{"compound": "trigonal C2 Hf1 N1 Ti2", "space_group": "P3m1", "system": "neutral vacant C site (next to 6 Ti), 54-atom cell", "method": "r2SCAN", "average outward movement of the atoms coordinating the defect site [Å]": 0.138, "largest displacement magnitude among host-lattice atoms [Å]": 0.159}
{"compound": "tetragonal Au3 Ca2 Sn1 Zn4", "space_group": "P-4m2", "system": "neutral B interstitial, 30-atom cell, from the pure elements", "method": "HSE06", "remark": "doubtful: it includes the strain energy of another functional's geometry", "formation energy [eV]": 2.4}
{"compound": "triclinic Ge3 S1 Sn3 Te5", "space_group": "P1", "method": "PBEsol", "lattice parameter along the a axis [Å]": 4.246, "unit cell dimension b [Å]": 7.483, "lattice constant c [Å]": 11.27}
{"compound": "BaMgAsF", "space_group": "P4/nmm", "system": "Ge substituting for As, 1 in 8", "method": "AM05", "remark": "doubtful: it includes the strain energy of another functional's geometry", "energy of substitution [eV]": 2.0}
{"compound": "tetragonal Ag1 Al1 Mg2 Te4", "space_group": "I-42m", "system": "substitutional Ti on the Al site, 1 in 5", "method": "PBEsol", "energy of substitution [eV]": 0.6}
{"compound": "tetragonal Fe1 Ge2", "space_group": "P4_2/mnm", "method": "PBEsol", "C44 [GPa]": 73.80, "polycrystalline Poisson's ratio ν (Hill average)": 0.291}
{"compound": "chalcopyrite Ga0.5Al0.5As(110) surface", "system": "18.0 Å film", "method": "HISS+SOC", "conduction band minimum below the vacuum level [eV]": 4.0}
{"compound": "tetragonal Ge1 Hg2 Te4", "space_group": "I-4", "system": "substitutional In on the Hg site (site 1 of 2), 1 in 10", "method": "HSE06", "calculated largest energy gap near the Fermi level [eV]": 0.676, "calculated energy separation between the highest filled and lowest empty states [eV]": 0.000, "measured": "undoped Ge1 Hg2 Te4 (I-4): band gap = 0.4 eV (polycrystal, Goldsmid-Sharp estimate from the measured Seebeck maximum)"}
{"compound": "tetragonal ordered Ba0.8Sr0.2Au", "space_group": "P4/mmm", "method": "PET-MAD-S 1.6 (machine-learned potential)", "G_Hill [GPa]": 18.93, "E_VRH [GPa]": 49.35, "C11 [GPa]": 68.38, "C12 [GPa]": 27.34, "C13 [GPa]": 29.41, "C33 [GPa]": 67.97}
{"compound": "greenockite (CdS)", "system": "substitutional Ir on the Cd site, 1 in 18", "method": "r2SCAN", "calculated largest energy gap near the Fermi level [eV]": 0.724, "calculated energy separation between the highest filled and lowest empty states [eV]": 0.724, "measured": "undoped CdS (P63mc): band gap = 2.5 eV"}
{"compound": "tetragonal Mo1 Ta2", "space_group": "P4/mmm", "method": "MACE-MPA-0 (machine-learned potential)", "G_Hill [GPa]": 63.56, "E_VRH [GPa]": 175.6, "C11 [GPa]": 394.1, "C12 [GPa]": 174.6, "C13 [GPa]": 175.0, "C33 [GPa]": 386.0}
{"compound": "tetragonal Ni1 Pt2 Zn1(100) surface", "space_group": "I4/mmm", "system": "5.8 Å film", "method": "PBEsol", "net magnetization [μB/atom]": 0.2}